Simulation summary

| formula | symmetry | system | theory | remark | result | experimental value |
|---|---|---|---|---|---|---|
| orthorhombic TiGeSi | F222 | - | PET-OMat-S (machine-learned potential) | - | mean atomic volume 15.2 A^3/atom | - |
| hexagonal BN | P-6m2 | two-dimensional (2D) nanosheet, 4L | HSE06 | doubtful | ionisation energy 6.68 eV | - |
| monoclinic BiSbSeTe₂ | C2/m | - | MACE-MPA-0+D3(BJ) (machine-learned potential) | - | incompressibility 34 GPa | - |
| orthorhombic PtPdSi₂ | Pmn2₁ | with +1.6% equibiaxial strain parallel to (001) in the ordered crystal's frame | LDA | - | lattice parameter along the a axis 3.584 Å; length of lattice vector b 5.630 Å; unit-cell parameter c 5.863 Å | - |
| orthorhombic FeCoNi | Imm2 | - | LDA | - | average Fermi velocity 2.257 10⁵ m/s; highest spin magnetic moment among all atomic sites 2.259 μB | - |
| orthorhombic Fe₂Co | Fmmm | (010) slab, 4.0 Å thick layer | PBEsol | - | surface energy 2.64 J m⁻² | - |
| orthorhombic Na₂PtO₂ | Immm | Ptᵢ⁰, 35-atom supercell at -1.2% (001) epitaxial strain | PBE | - | largest displacement magnitude among host-lattice atoms 0.247 Å | - |
| trigonal Se | P3₁21 | - | r2SCAN+D3(BJ)-ATM | doubtful: it relaxed to a cell whose proportions differ from the given one's by over 8% | mean atomic volume 27.5 A^3/atom | volume = 26.10 Å³/atom (diffraction) |
| monoclinic Ba₅SrO₆ | C2/m | V_{Ba}⁰ (site 1 of 3), 24-atom host supercell | SCAN | - | total spin moment per cell 2 μB; highest spin magnetic moment among all atomic sites 0.257 μB | - |
| bcc Fe | - | Li_{Fe}, doped with 12.5% lithium | PBEsol | - | total spin moment per cell 15.44 μB; highest spin magnetic moment among all atomic sites 2.377 μB | - |
| rhombohedral Ge₅SSe₂Te₂ | R3m | (11-20) slab, 6.0 Å thick layer | PBEsol | - | electron affinity (EA) 4.32 eV | - |
| L12 ZrIr3 | Pm-3m | (111) surface, 11.5 Å film | PBEsol | - | electronic DOS in a window of about ±0.2 eV centered on the Fermi energy 1.020 states/eV per atom | - |